Computed values

Formula; Symmetry; System; Method; Volume [Å³ per atom]; observed
MgScGaO₄; Imma; -; DFT (r2SCAN); 11; -
Sr₃Ca₃SnS₈; R3̄m; -; DFT (r2SCAN); 26; -
PdAg; Pm3̄m; -; EAM (force field); 16; -
O1-nickel dioxide; -; uniaxial strain ∥ [11̄00]: -1.6%; SevenNet-0+D3(BJ) (machine-learned potential); 10; -
Mg3NP; Pm-3m; -; TM; 14; -
zinc tantalate; Imm2; -; AM05; 12; ZnTa2O6 (Pbcn): volume = 11.32 Å³/atom (diffraction)
Ti₃Ru₂CoAl₃; P6̄2m; -; DFT-PBEsol; 14; -
CsGeH₃; R3m; -; DFT (r2SCAN); 20; -
Al₅C₃N; P6₃mc; uniaxial strain ∥ [112̄0]: -0.5%; DFT-PBEsol; 11; unstrained Al5C3N (P63mc): volume = 11.22 Å³/atom (diffraction)
Cs₂TaOF₅; I4mm; -; vdW-DF-cx; 21; -
Al₃BN₂P₂; P3m1; -; TM; 13; -
Mg₂Sc₂Au₂AgZn; P4̄m2; -; rVV10; 19; -
Si2CGe; I-42d; -0.75% biaxial strain in the (001) plane; DFT (LDA); 14; -
MoIrAl; Imma; -; r2SCAN+SOC; 15; -
tungsten digermanide; I4/mmm; uniaxial strain ∥ [110]: +1%; DFT-PBEsol; 15; -
Rb₂NaAgTiSe₄; C222; -; rMS-RPBEl; 34; -